DFT results

Within DFT (PBE), In2PCl (Pmn21, #31) is found to have a conduction-band effective mass of 0.25 m_e.
Within PW91, a sheet of BiSb3S6 is found to have an EA of 5.1 eV.
CaMgNH (I41md, #109) (+1.5% isotropic strain within the (100) plane) was studied in GLLB-SC, where its theoretical bandgap equals 3.7 eV.
Within DFT (PBE), FeCo5Pt6 (Cmmm, #65) ((001) biaxial strain, ε_∥ = +3%, ε_⊥ = 0) (remark: doubtful) is found to have a strain energy E_s of 34.83 meV/atom.
cubic perovskite europium titanium oxide (+0.5% isotropic strain within the (001) plane) was studied in DFT (PBEsol) (remark: doubtful), where its DOS within ~0.2 eV of E_F equals 0.754 states/eV per atom and its spin polarization ratio near the Fermi energy equals 74.00 %.
Within WC, GeWO5 (Amm2) (remark: doubtful) is found to have a DOS within ~0.4 eV of E_F of 0.120 states/eV per atom.
Within SevenNet-l3i5+D3(BJ) (machine-learned potential), PbHgZn3S5 (R3m, #160) is found to have an E_form of -0.6 eV per atom.
Within PET-OMAD-S (machine-learned potential), Si4CGe3 (Amm2) (-3% uniaxial strain along [100]) is found to have a V/N of 18 Å³ per atom.
Within PBE+D3(BJ), Hf2S2SeTe (P3m1) (on the lattice of Mo2S2SeTe) is found to have a DOS within ~0.2 eV of E_F of 0.716 states/eV per atom.
Within DFT (r2SCAN), tetragonal barium peroxide is found to have a lattice parameter along the a axis of 3.810 Å, a lattice parameter c of 6.858 Å, a crystal density of 5.648 g/cm^3, an average nearest-neighbor distance ⟨d_NN⟩ of 1.883 Å and a shortest interatomic distance involving Ba of 2.689 Å. In the lab, it shows a = 5.351 Å (tetragonal) and a density of 5.43 g/cm³ (tetragonal).
RuCo (R-3m, #166) was studied in DFT (PBEsol) (remark: not the ground state; doubtful), where its magnetic moment equals 0.3 μ_B/atom.
MgH4ZnO4 (P2/m, #10) (-2.4% isotropic strain within the (100) plane) was studied in HSE06@PBE, where its theoretical direct band gap equals 5.369 eV.
Hg2STe (P3m1, #156) was studied in PET-MAD-S 1.6+D3(BJ) (machine-learned potential), where its bulk modulus B equals 47 GPa.
VNbS4 (P-6m2, #187) (-1.2% isotropic strain within the (0001) plane) was studied in DFT (LDA), where its DOS within ~0.2 eV of E_F equals 0.884 states/eV per atom, its spin polarization ratio near the Fermi energy equals -9.53 % and its largest on-site spin moment equals 0.388 Bohr magnetons.
ScZnAlO4 (R3m, #160) (-3% isotropic strain within the (0001) plane) was studied in DFT (PBEsol) (remark: doubtful), where its hole conductivity effective mass (directional harmonic mean) equals 1.808 m_e.
MnSiN2 (Pna21) (+3% shear strain between [100] and [001]) was studied in DFT (PBE), where its theoretical bandgap equals 1.5 eV. As measured, unstrained MnSiN2 (Pna21) has a band gap of 3.5 eV (powder, diffuse reflectance).